DFT results

crystal, symmetry, case, experiment, method, remark, result
BaYPdNiO5, P4mm, -, -, r2SCAN-L, -, density of states within about 0.2 eV of the Fermi energy 0.304 states/eV per atom
N, C2221, at 1.5 GPa, "N2 (Pa-3): optical gap 8.5 eV (film, 6 K, VUV absorption)", HSE06+D3, -, calculated minimum direct energy gap 9.463 eV; median of the energy distribution of optical transitions 13.81 eV
TiWS2Se2, P-3m1, under biaxial strain of -0.5% in the (0001) plane, -, r2SCAN+D3(BJ), -, volume 20 Å^3/atom
Sn7S2Se2Te3, R-3m, under biaxial strain of -2.4% in the (0001) plane, -, r2SCAN meta-GGA, -, E(ε) − E(0) 7.475 meV per atom; ⟨σ_∥⟩ (tension positive) -1.766 GPa
WTaCo8Al2, P3m1, -, -, DFT (PBEsol), -, density of states within about 0.4 eV of the Fermi energy 1.249 states/eV per atom; spin polarisation near the Fermi level -8.65 %; largest local magnetic moment (spin contribution) 0.786 μ_B
C6H6O4, P2_1, under 1 GPa, "C6H6O4 (P21): a = 5.753, b = 7.029, c = 7.815 Å (single crystal, 173 K, single-crystal X-ray diffraction, on the paper's own axes)", r2SCAN+D3(BJ), -, lattice parameter a 5.412 Å; b-axis length 6.981 Å; lattice parameter c 7.306 Å; mass per unit volume 1.719 g/cm3; mean nearest-neighbour (NN) spacing 1.162 Å; smallest first-neighbour distance of hydrogen 1.076 Å
CaH2Te2, P-3m1, -, -, HSE06 hybrid DFT, -, calculated minimum direct energy gap 3.229 eV
LuZrInAl, P4mm, -, -, PET-OMAD-S (machine-learned potential), -, formation energy per atom -0.4 eV atom⁻¹
Be2Mg5ZnS8, C2, -, -, r2SCAN meta-GGA, -, calculated minimum direct energy gap 3.899 eV
Ta4Fe2NiPdSn4, I-4, -, -, r2SCAN meta-GGA, -, harmonic mean of the directional hole effective masses 1.311 m_e
zinc telluride, P6_422, -, "ZnTe (zinc blende, F-43m): band gap 2.25 eV", TASK, -, calculated minimum direct energy gap 1.529 eV
KRhSe2, R-3m, -2% [0001] uniaxial strain, -, DFT (PBEsol), -, effective mass of electrons 0.28 m_e
ordered Cd0.25Zn0.75O, P-4m2, -, -, MACE-MPA-0 (machine-learned potential), -, elastic stiffness coefficient c44 46.31 GPa; Poisson's ratio (Hill) 0.371; longitudinal wave speed c_L in a polycrystal 5.239 km s⁻¹; v_t (polycrystal) 2.371 km s⁻¹; elastic Debye temperature θ_D 334.7 K
AgCuO2, P2_1/c, strained +5.4% in shear between [100] and [010], -, r2SCAN meta-GGA, -, E(ε) − E(0) 4.678 meV per atom; shearing stress 2.345 GPa
AuCu2GaS4, I-42m, under biaxial strain of +1% in the (001) plane, -, AM05, -, density of states within about 0.2 eV of the Fermi energy 0.637 states/eV per atom
Sr8Ir4Fe3Co, R3m, -, -, PBEsol+SOC, -, magnetic moment 0.6 Bohr magnetons per atom
HfZrI4Cl2, C2, under biaxial strain of +2% in the (001) plane, -, r2SCAN meta-GGA, doubtful: the gap is so narrow that the bands may be crossed or inverted, calculated minimum direct energy gap 0.222 eV
Bi3SbS3, P2_1/m, -, -, DFT (PBEsol), -, volume 30 Å^3/atom
WCr4Mo2, R-3m, -, -, DFT (PBEsol), -, formation energy per atom 0.1 eV atom⁻¹
dicobalt silicide, Fm-3m, -, "Co2Si (Pnma): band gap 0 eV (metallic, no gap)", LDA (VWN), -, calculated bandgap 0.0 eV
MoCu3, Pmmn, -, -, r2SCAN meta-GGA, -, lattice parameter a 4.206 Å; b-axis length 5.435 Å; lattice parameter c 4.413 Å; mass per unit volume 9.436 g/cm3; mean nearest-neighbour (NN) spacing 2.522 Å; minimum pair distance r_min around Mo sites 2.567 Å
CaCdCu4O6, P2_1/m, -, -, r2SCAN meta-GGA, -, formation energy per atom -1.2 eV atom⁻¹
BaGeBr6, Fm-3m, -, -, SOGGA, -, formation energy per atom -1.1 eV atom⁻¹
Sc5HfN6, C2/m, -, -, MS-B86bl, -, density of states within about 0.4 eV of the Fermi energy 0.121 states/eV per atom